crystal  symmetry  system  observed  functional  remark  result
hR3-calcium disilicide  -  -  resistivity 33.2 μΩ cm (3-layer polytype, polycrystal, 273 K)  r2SCAN  doubtful  electrical resistivity at 300 K 42.8 μΩ·cm
B2 CuSc  Pm-3m  -  volume 17.26 Å³/atom (diffraction)  optB88-vdW  -  average volume per atom 17.1 Å^3/atom
tetragonal ordered Ba₀.₅Sr₀.₅F₂  P4/mmm  -  -  PET-OMAD-S (machine-learned potential)  -  GH 26.82 GPa; VRH-averaged elastic modulus E 70.62 GPa; ω_max(Γ) of the simulation cell 333.2 cm-1; mixing enthalpy with respect to Fm-3m SrF₂ and Fm-3m BaF₂ 15.19 meV per atom; isotropic Poisson ratio (VRH) 0.317; longitudinal acoustic velocity (polycrystalline average) 4.601 km s⁻¹
BaZnSbF  P4/nmm  -  -  LDA  -  formation energy -1.88 eV/atom
ScAuGe  P63mc  at 5 GPa  ScAuGe (P63mc) at ambient pressure: volume 18.34 Å³/atom (diffraction)  PBE  -  average volume per atom 18.1 Å^3/atom
MgO (magnesium oxide)  -  uniaxial [001] strain of +1.6%  -  PBE+D3  -  orientationally averaged effective hole mass (harmonic average) 0.868 m0
soda niter (sodium nitrate)  -  -  formation enthalpy -467.9 kJ/mol (298 K)  r2SCAN  doubtful: it includes the strain energy of another functional's geometry  formation energy -1.02 eV/atom
rock-salt CaSe  Fm-3m  +3% uniaxial strain along [001], other dimensions held  unstrained CaSe (Fm-3m): band gap 3.85 eV  GW (G0W0 from PBE)  -  computed bandgap energy 3.67 eV
cubic In₃BN₄  P-43m  -  -  PBEsol  -  density 6.881 g/cm³; mean distance to the closest neighbouring atom 1.829 Å; unit-cell parameter a 4.630 Å; mean nearest-neighbour (NN) distance of boron for a coordination number of 4 1.632 Å; mean nearest-neighbour (NN) distance of indium for a coordination number of 4 2.158 Å
cubic ordered AlSb₀.₇₅P₀.₂₅  P-43m  -  -  PBE  -  average volume per atom 27.5 Å^3/atom
tetragonal ordered AlAs₀.₅Sb₀.₅  P-4m2  -  -  PBEsol  -  computed bandgap energy 0.62 eV
trigonal ZrTa₂C₃  P-3m1  -  -  r2SCAN  -  mean density of states in a window of roughly ±0.2 eV centred on EF 0.270 states/eV per atom
trigonal YGaN₂  P3m1  (11-20)-plane biaxial strain: -2.25%, cell clamped out of plane  -  mBJ  -  electron effective mass 0.24 m0
BeWO4  F-43m  -  -  SevenNet-0 (machine-learned potential)  -  GH 25.28 GPa; VRH-averaged elastic modulus E 68.34 GPa; isotropic Poisson ratio (VRH) 0.352; longitudinal acoustic velocity (polycrystalline average) 5.674 km s⁻¹; polycrystalline transverse sound velocity 2.714 km s⁻¹; Debye temperature derived from elastic moduli 330.9 K
trigonal BaMg₂P₂  P-3m1  -  -  PBE0@PBE  -  computed minimum direct band gap 3.179 eV
rock-salt tantalum carbide  -  under 7.5 GPa pressure  TaC (NaCl type, Fm-3m) at ambient pressure: Debye temperature 616 K (calorimetric)  PET-OMAD-S (machine-learned potential)  -  longitudinal acoustic velocity (polycrystalline average) 6.083 km s⁻¹; polycrystalline transverse sound velocity 3.306 km s⁻¹; Debye temperature derived from elastic moduli 498.4 K
hexagonal Tl (thallium)  P6₃/mmc  -  volume 28.04 Å³/atom (5 K, diffraction)  r2SCAN  -  average volume per atom 30.3 Å^3/atom
hexagonal close-packed lanthanum  -  (10-10)-plane biaxial strain: -2.25%, cell clamped out of plane  -  revTPSS  -  mean density of states in a window of roughly ±0.2 eV centred on EF 1.754 states/eV per atom
trigonal BaPb₂As₂  P-3m1  -  -  PBEsol  -  lowest optical-branch frequency at the BZ center (negative for an imaginary mode) 50.57 cm-1
L12 TiPd₃  Pm-3m  -  -  PBE  doubtful  mean density of states in a window of roughly ±0.2 eV centred on EF 0.358 states/eV per atom
RuIrAgCu  P3m1  -  -  PBEsol  -  average volume per atom 14.0 Å^3/atom
rhombohedral MgPbSe₂  R-3m  -  -  PBEsol  -  density 6.652 g/cm³; mean distance to the closest neighbouring atom 2.836 Å; unit-cell parameter a 4.073 Å; unit-cell edge length c 20.30 Å; mean distance between the lead site and the 6 closest atoms 3.036 Å
cubic InB₃N₄  P-43m  +1.5% (001) biaxial strain  -  PBE  -  electron effective mass 0.96 m0
AuAg2In  P3m1  -  -  r2SCAN  -  average volume per atom 18.8 Å^3/atom